CaBr₂O₄ (C2/m) by HSE06 => computed smallest valence-to-conduction band separation at the same k-point 2.88 eV
ScGaS3 (Pmn21) by HSE06 => computed smallest valence-to-conduction band separation at the same k-point 2.71 eV
malayaite (SnCaSiO₅) by HSE06 => computed smallest valence-to-conduction band separation at the same k-point 5.51 eV
CdPb₄Te₅ (I4/m) by HSE06 => computed smallest valence-to-conduction band separation at the same k-point 1.46 eV
Ruddlesden–Popper TiLaKO₄ by r2SCAN => computed smallest valence-to-conduction band separation at the same k-point 3.01 eV [lab value: band gap 4.09 eV (powder)]
Na2SrZnBi2 (R-3m) by HSE06 => computed smallest valence-to-conduction band separation at the same k-point 1.07 eV, mass density 4.81 g/cm3, formation energy with respect to competing phases 82 meV/atom
ZnCr2Se4 (Fd-3m) by HSE06 => computed smallest valence-to-conduction band separation at the same k-point 1.32 eV [lab value: optical gap 1.3 eV (spinel, 298 K)]
sulvanite NbCu₃Te₄ (P-43m) by HSE06 => computed smallest valence-to-conduction band separation at the same k-point 2.04 eV
thallium tetrachloroaurate (I4₁/a) by HSE06 => computed smallest valence-to-conduction band separation at the same k-point 2.48 eV
Na2BeI4 (Pnma) by HSE06 => computed smallest valence-to-conduction band separation at the same k-point 5.11 eV, computed band gap with SOC 4.75 eV
ScInS3 (R-3) by HSE06 => computed smallest valence-to-conduction band separation at the same k-point 2.81 eV
InMg₂NaCl₆ (P2₁/m) by HSE06+D3 => computed smallest valence-to-conduction band separation at the same k-point 4.38 eV, mass density 2.98 g/cm3, formation energy with respect to competing phases 40 meV/atom